{"compound": "Fe3Pt", "space_group": "P63/mmc, #194", "measured": "Fe3Pt (Pm-3m): volume 14.49 Å³/atom (diffraction)", "method": "r2SCAN", "atomic volume [Å³ per atom]": 13.2}
{"compound": "BaMnAs2", "space_group": "Imm2", "method": "r2SCAN", "atomic volume [Å³ per atom]": 25.8}
{"compound": "Co4Hf3Si4", "space_group": "Immm, #71", "system": "NM calculation", "method": "r2SCAN", "atomic volume [Å³ per atom]": 13.6}
{"compound": "Lu2Se3", "space_group": "Pnma, #62", "method": "r²SCAN+rVV10", "atomic volume [Å³ per atom]": 22.9}